With DFT-HSE06, we obtain for MnFePtNi (space group Imm2) (remark: doubtful: it relaxed to a cell whose proportions differ from the given one's by over 8%) a volume of 14.0 Å^3/atom.
Experimentally, unstrained RuLaBa2O6 (P-1) has a volume of 15.59 Å³/atom (diffraction). With DFT-PBEsol, we obtain for RuLaBa2O6 (space group R-3, #148) (+2% uniaxial strain along [0001]) a volume of 15.5 Å^3/atom.
In the lab, Mn4N (Pm-3m) shows a volume of 11.57 Å³/atom (diffraction). Calculations on antiperovskite Mn4N (space group Pm-3m, #221) with DFT-PBEsol yield a volume of 10.0 Å^3/atom.
Calculations on PtAu4Cu3 (space group Pmmm) with EAM (force field) yield a volume of 14.7 Å^3/atom.
With DFT-PBEsol, we obtain for MoV3C4 (space group Imma, #74) a volume of 9.1 Å^3/atom.
Calculations on VSiC2 (space group P3m1, #156) with MACE-MPA-0 (machine-learned potential) yield a volume of 11.1 Å^3/atom.
Calculations on SrBaAs2O6 (space group Cm, #8) with DFT-PBEsol yield a volume of 14.4 Å^3/atom.
With DFT-r2SCAN, we obtain for Pb2ScBiSn2O9 (space group Cmmm) a volume of 13.6 Å^3/atom.
Measurements on unstrained SrKCO3F (P-6m2) find a volume of 16.07 Å³/atom (293 K, diffraction). With PET-OMAD-S (machine-learned potential), we obtain for SrKCO3F (space group P-6m2, #187) (-2% biaxial strain in the (0001) plane) a volume of 15.4 Å^3/atom.
Calculations on Al2NiIr2CrTi2 (space group P-4m2, #115) with DFT (LDA) yield a volume of 13.1 Å^3/atom.
Measurements on FePt (P4/mmm) find a volume of 13.80 Å³/atom (diffraction). With DFT-PBEsol, we obtain for L10 FePt (remark: not the ground state) a volume of 13.3 Å^3/atom.
With r²SCAN+D3(BJ), we obtain for 2H-NbS2 (+2% uniaxial strain along [11-20]) a volume of 19.3 Å^3/atom.
Experimentally, unstrained La2O2S (P-3m1) has a volume of 19.70 Å³/atom (diffraction). With DFT-PBEsol, we obtain for hexagonal La2O2S (space group P-3m1) (+4.5% biaxial strain in the (0001) plane) a volume of 20.2 Å^3/atom.
Calculations on Hg2ZnO3 (space group Cmc21) with SevenNet-l3i5 (machine-learned potential) yield a volume of 16.2 Å^3/atom.
Calculations on Zn2Ag2Sr3Sb4 (space group P-3m1, #164) with DFT-PBEsol yield a volume of 27.2 Å^3/atom.
With DFT (LDA), we obtain for K2TaNbO6 (space group Cm) (remark: doubtful) a volume of 12.3 Å^3/atom.
In experiments on TiNi (P21/m) at ambient pressure, the volume is 13.70 Å³/atom (diffraction). Calculations on B2 TiNi (at 8 GPa) with MEAM (force field) yield a volume of 12.8 Å^3/atom.
With DFT-r2SCAN, we obtain for CoIr2Mo (space group Cmcm, #63) (-0.75% biaxial strain in the (001) plane) a volume of 13.3 Å^3/atom.
With PET-MAD-S 1.6 (machine-learned potential), we obtain for Pt2Al3 (space group P-3m1) (-2% uniaxial strain along [11-20]) a volume of 15.9 Å^3/atom.
Calculations on ZrSn2PtS8 (space group P3m1) (+3% uniaxial strain along [1-100]) with r²SCAN+rVV10 yield a volume of 22.1 Å^3/atom.
Calculations on Sn3PdNi3 (space group Cm, #8) with MACE-MPA-0 (machine-learned potential) yield a volume of 17.0 Å^3/atom.
Measurements on unstrained La2Si2O7 (P-1) find a volume of 13.17 Å³/atom (diffraction). Calculations on H-type La2Si2O7 (space group P-1, #2) (-1.6% uniaxial strain along [010]) with DFT-PBEsol yield a volume of 12.8 Å^3/atom.
Calculations on InGa3PNBi2 (space group Pmm2) with DFT-PBEsol yield a volume of 23.2 Å^3/atom.
With HISS, we obtain for In2Cu9Ge (space group P4/mmm, #123) a volume of 13.6 Å^3/atom.